Calculated properties

Crystal; Space group; System; Method; Remark; Result; experiment
MoLi₄O₅; P-1; -; r²SCAN; -; volume per atom 8.8 Å^3/atom; volume 8.91 Å³/atom (diffraction)
Th₁₆As₂O₂₉; Fmm2; -; r²SCAN; -; theoretical band gap Eg 1.67 eV; -
hexagonal antiperovskite Ba₃LiN; -; (11-20) facet; GGA-PBE; -; work function 2.53 eV; -
zinc-doped GaSb with a dopant concentration of 10^18.16 cm⁻³, grown at 400 °C and anion share 0.62; -; -; HSE (33% exact exchange) defect energies in mass action; in holes, at the solubility limit; doping limit in cm⁻³ (log10) 20.28; -
Al₄BaNaO₆N; P6₃mc; -; r²SCAN; -; net magnetic moment μ 0.00 μB/atom; -
AlGd; Cmcm; -; r²SCAN; -; "crystallographic density Dx 6.40 g/cc; ΔE vs. competing phases 30 meV per atom; cohesive energy (E_coh) 4.25 eV atom⁻¹; DOS(EF) 0.38 per eV per atom"; AlGd (rhombic, Pbcm): density 6.374 g/cm³ (X-ray density)
InP:Cd (N_Cd = 1×10¹⁵ cm⁻³, ε = +0.35%); -; -; VASP (PBEsol); the next with an even envelope; energy difference between the ground state and the next level 14.2 meV; -
Si: silicon with 2 C and 2 O added, structure 6db4ac; -; -; our DFT code (PBEsol); -; E − E_start -2.08 eV; -
CeNH; R-3m; (0001) surface; r2SCAN+rVV10; -; ionization potential 4.80 eV; -
CrFeK₄O₈; P2₁/m; -; r2SCAN+U; -; theoretical direct band gap 2.21 eV; -
MgO: MgO with 2 B, 1 C and 1 O added, and 2 Mg removed, in charge state +1, structure 209149; -; -; our DFT code (PBEsol); -; E − E_start -3.74 eV; -
Heusler InAg₂Sc; -; -; r2SCAN+rVV10; -; volume per atom 18.8 Å^3/atom; volume 18.97 Å³/atom (diffraction)
In₂Ir₂B; Immm; -; r²SCAN; -; volume per atom 15.9 Å^3/atom; -
LiMgAlO3; Imm2; -; r²SCAN; -; net magnetic moment μ 0.00 μB/atom; -
Nb₂Cu₃Cs₃Te₈; C2/c; -; r2SCAN+rVV10; -; net magnetic moment μ 0.00 μB/atom; -
AlNaSi; P4/nmm; -; r²SCAN; -; net magnetic moment μ 0.00 μB/atom; -
LaNiSi2; Cmcm; (110) surface, no spin; r²SCAN; -; work function 2.74 eV; -
Ni3GaAl2; P-3m1; -; r²SCAN; -; E_form -0.57 eV atom⁻¹; -
Al₄Ca; I4/mmm; (1 0 1) facet; GGA-PBE; perhaps lowered by a distortion; specific surface energy 0.77 J m⁻²; -
Fe₂NiAs₂Te₄; P2₁/c; nonmagnetic calculation; r2SCAN+rVV10; -; volume per atom 19.3 Å^3/atom; -
InLa₅N₄; Cmmm; -; GGA-PBE; -; theoretical band gap Eg 0.00 eV; -
sodium-doped SnSe with a dopant concentration of 10^17.5 cm⁻³, grown at 480 °C and anion share 1; -; -; HSE (33% exact exchange); -; acceptor level above the valence band maximum 0.00300 eV; -
CuGaSe₂ co-doped with 10^19 cm⁻³ Mg and 10^18.8 cm⁻³ Cl and grown at 400 °C with an anion share of 0.4 and a Cu share of 0.1; -; -; VASP (PBEsol); -; thermodynamic supersaturation 0.672 eV; -
HfN-gated stack (high-k: 2.4 nm HfO₂, IL: 0.5 nm SiO₂) with the O plane co-doped with 2 C and 1 N; -; -; Tsu-Esaki tunnelling with the PBEsol/HSE06 barrier and PBEsol band mass; -; log₁₀ of the gate dielectric leakage -4.85 A/cm²; -